CoCu4 [P-1] | DFT (PBEsol) | lattice constant a 3.561 Å | lattice constant b 4.333 Å | c lattice constant 4.339 Å | ρ_calc 9.330 g cm⁻³ | mean nearest-neighbour (NN) spacing 2.495 Å
rock salt YBi | DFT (PBEsol) | lattice constant a 6.237 Å | ρ_calc 8.156 g cm⁻³ | mean nearest-neighbour (NN) spacing 3.118 Å [experiment: a = 6.261 Å]
orthorhombic PbB2CGe [Ima2], under 9 GPa pressure | DFT (PBEsol) | lattice constant a 7.995 Å | lattice constant b 6.393 Å | c lattice constant 5.494 Å | ρ_calc 7.414 g cm⁻³ | mean nearest-neighbour (NN) spacing 1.846 Å
Li2TaNbO6 [R3], +2.4% biaxial strain in the (0001) plane | DFT (PBE) | lattice constant a 5.376 Å | c lattice constant 14.38 Å | ρ_calc 5.313 g cm⁻³ | mean nearest-neighbour (NN) spacing 1.984 Å | shortest bond length from Li to its first coordination sphere 2.211 Å | longest Li–neighbour distance in the first coordination sphere 2.362 Å
orthorhombic CoPtSi2 [Pmc21], ε_biax = +1.5% in the (001) plane | DFT (PBEsol) | lattice constant a 3.424 Å | lattice constant b 5.995 Å | c lattice constant 5.216 Å | ρ_calc 9.623 g cm⁻³ | mean nearest-neighbour (NN) spacing 2.308 Å | shortest bond length from Si to its first coordination sphere 2.278 Å
CaCu5-type YCu5 [P6/mmm], ε_biax = -0.5% in the (0001) plane | DFT (r2SCAN) | lattice constant a 4.983 Å | c lattice constant 4.046 Å | ρ_calc 7.760 g cm⁻³ | mean nearest-neighbour (NN) spacing 2.548 Å | shortest bond length from Y to its first coordination sphere 2.877 Å | longest Y–neighbour distance in the first coordination sphere 3.209 Å [experiment: unstrained YCu5 (P6/mmm): a = 5.005, c = 4.097 Å (diffraction)]
3C-BaRuO3, under 6 GPa pressure | DFT (PBEsol) | lattice constant a 3.931 Å | ρ_calc 7.828 g cm⁻³ | mean nearest-neighbour (NN) spacing 2.128 Å | shortest bond length from Ru to its first coordination sphere 1.966 Å | longest Ru–neighbour distance in the first coordination sphere 1.966 Å | change in cell volume -2.979 % [experiment: BaRuO3 (Pm-3m) at ambient pressure: a = 4.006 Å (powder X-ray diffraction)]
Ti3Co3Si2Ge [P-6], +2% biaxial strain in the (0001) plane | DFT (PBE) | lattice constant a 6.210 Å | c lattice constant 3.615 Å | ρ_calc 6.178 g cm⁻³ | mean nearest-neighbour (NN) spacing 2.435 Å | shortest bond length from Ti to its first coordination sphere 2.567 Å | longest Ti–neighbour distance in the first coordination sphere 3.276 Å
monoclinic ordered CdS0.5Se0.5 [Cm], ε_biax = +0.5% in the (100) plane | DFT (PBE) | lattice constant a 15.72 Å | lattice constant b 4.302 Å | c lattice constant 10.24 Å | ρ_calc 5.014 g cm⁻³ | mean nearest-neighbour (NN) spacing 2.597 Å | shortest bond length from Se to its first coordination sphere 2.651 Å
stannite-type Cu2ZnSnS4, ε_biax = -0.8% in the (001) plane | DFT (PBE) | lattice constant a 5.423 Å | c lattice constant 11.08 Å | ρ_calc 4.479 g cm⁻³ | mean nearest-neighbour (NN) spacing 2.342 Å | shortest bond length from Zn to its first coordination sphere 2.368 Å | longest Zn–neighbour distance in the first coordination sphere 2.368 Å [experiment: unstrained Cu2ZnSnS4 (kesterite, I-42m): a = 5.427, c = 10.848 Å (powder, X-ray diffraction), density = 4.567 g/cm³ (powder, X-ray density, X-ray diffraction)]
normal spinel MgIn2O4, under 15 GPa pressure | DFT (PBEsol) | lattice constant a 8.698 Å | ρ_calc 6.419 g cm⁻³ | mean nearest-neighbour (NN) spacing 2.001 Å | shortest bond length from In to its first coordination sphere 2.138 Å | longest In–neighbour distance in the first coordination sphere 2.138 Å | change in cell volume -8.311 % [experiment: MgIn2O4 (spinel, Fd-3m) at ambient pressure: a = 8.828 Å]
MgGeN2 [P3m1], +0.5% biaxial strain in the (0001) plane | DFT (PBEsol) | lattice constant a 3.225 Å | c lattice constant 5.356 Å | ρ_calc 4.300 g cm⁻³ | mean nearest-neighbour (NN) spacing 1.879 Å | longest N–neighbour distance in the first coordination sphere 2.148 Å | perpendicular strain ε⊥ along the (0001) normal -0.242 % [experiment: unstrained MgGeN2 (Pna21): density = 4.41 g/cm³ (X-ray density, X-ray powder diffraction)]